First-principles data

Crystal & Space group & System & Method & Remark & Result & measured \\
\hline
tetragonal ordered Hf0.5Zr0.5Se2 & P-4m2, tetragonal & - & DFT-r2SCAN & - & lowest optical phonon at the zone centre (negative if imaginary) -50.91 cm⁻¹ & - \\
wurtzite AlAs & P63mc, hexagonal & uniaxially strained by -0.75% along [1-100] & GW (G₀W₀@PBEsol) & - & calculated band gap 2.23 eV & unstrained AlAs (F-43m): band gap = 2.16 eV (approximate) \\
Pb6SSe2Te3 & C2/m & - & DFT-PBE & doubtful & mean electron mass 0.14 electron masses & - \\
normal spinel MgGa2O4 & - & (001) in-plane biaxial strain of -2% & DFT-PBE & doubtful & hole mass (harmonic mean over directions) 1.451 m_e & - \\
fluorite-type LuH2 & - & - & DFT-PBEsol & - & volume 10.2 Å³ per atom & volume = 10.62 Å³/atom (diffraction) \\
MgGeN2 & R3m & +1.5% biaxial strain in the (0001) plane, other dimensions held & DFT-r2SCAN & - & energy relative to the unstrained cell 5.625 meV/atom; mean in-plane stress, positive in tension 5.215 GPa & - \\
monoclinic ordered W1.5Mo0.5IrCu & Pm, monoclinic & - & SevenNet-l3i5 (machine-learned potential) & - & energy of formation 0.03 eV per atom & - \\
trigonal Cd3Hg3SSe5 & P3m1, trigonal & - & DFT-PBE & - & lowest optical phonon at the zone centre (negative if imaginary) 17.17 cm⁻¹ & - \\
orthorhombic GeSe & Ibam, orthorhombic & under 2 GPa pressure & LDA+SOC & - & density of states within about 0.4 eV of the Fermi level 0.240 states/eV per atom & - \\
tetragonal HfV2WN2 & P4mm, tetragonal & - & PW91 & - & calculated band gap 0.00 eV & - \\
Cu & - & - & DFT (LDA) & - & elastic constant C44 111.3 GPa; Poisson's ratio (Hill average) 0.342; longitudinal speed of sound in a polycrystal 5.508 km/s; transverse speed of sound in a polycrystal 2.699 km/s; elastic Debye temperature 408.1 K & C44 = 75.4 GPa (cubic, single crystal, 298 K), Poisson's ratio = 0.36 (commercially pure), longitudinal speed of sound = 4759 m/s (fcc, bulk waves), transverse speed of sound = 2.26 km/s (293 K, isotropic solid), Debye temperature = 315 K (fcc, mean value) \\
NaLi3H4 & Pmmm & -1.5% biaxial strain in the (100) plane & mBJ & - & calculated band gap 5.76 eV & - \\